Calculated properties

1. CdIn2S4 [Fd-3m]: BLYP directional harmonic mean hole mass ⟨1/mh*⟩⁻¹ 0.973 m0 [lab value: hole mass 0.3 m_e]
2. O6 Sn1 Sr1 Ti2 [Amm2, orthorhombic]: HSE06 calculated bandgap energy 2.79 eV
3. fcc Ir [Fm-3m]: PBE average volume per atom 14.4 Å3/atom [lab value: volume 14.15 Å³/atom (diffraction)]
4. Hf1 Se6 Ta1 V1 [P3m1, trigonal], +3% equibiaxial strain in (0001): r2SCAN DOS within ~0.2 eV of EF 0.449 states/eV per atom, spin polarisation of the electronic states near the Fermi level 46.18 %, largest on-site spin moment 1.534 μ_B
5. Fe3 In1 O6 [R3, rhombohedral]: LDA directional harmonic mean hole mass ⟨1/mh*⟩⁻¹ 1.563 m0, largest on-site spin moment 3.430 μ_B
6. In3 P2 Sb1 [P3m1, trigonal], +2% equibiaxial strain in (0001): PET-OMAD-S (machine-learned potential) strain-induced change in total energy 7.010 meV per atom, average in-plane normal stress (+ tensile, − compressive) 1.925 GPa
7. GaAlO3 [Cm]: PBE shortest Al nearest-neighbour distance 1.790 Å, maximum distance from Al to its first-shell neighbors 2.060 Å
8. Lu1 O3 Sc1 [R3m, rhombohedral]: PBEsol effective mass of electrons 0.89 m0
9. Al1 Nb1 O4 [P-4m2, tetragonal], pressure: 10 GPa: PBEsol average volume per atom 9.3 Å3/atom
10. Ge8 Mo2 Nb1 W1 [Pmmm, orthorhombic]: AM05 E_form -0.20 eV per atom
11. Nb1 O5 Ta1 [Pmc21, orthorhombic], uniaxial strain ∥ [010]: -0.75%: PBE calculated bandgap energy 2.70 eV
12. baddeleyite (ZrO2): mBJ calculated bandgap energy 4.61 eV [lab value: band gap 5.5 eV]
13. C2 Pd1 Rb2 [P-3m1, trigonal]: HSE06@PBE calculated direct band gap 2.501 eV [lab value: smallest direct gap 2.77 eV (powder, diffuse reflectance)]
14. N3 Nb1 Ti1 Zr1 [I4mm, tetragonal], under biaxial strain of +1% in the (001) plane, other dimensions fixed: LDA DOS within ~0.2 eV of EF 0.446 states/eV per atom
15. TaW2 [Fmmm], -0.75% biaxial strain in the (001) plane: r2SCAN average volume per atom 16.3 Å3/atom
16. Ir1 Li4 O6 Ru1 [C2, monoclinic], +0.8% equibiaxial strain in (010): PET-OMat-S+D3(BJ) (machine-learned potential) average volume per atom 8.9 Å3/atom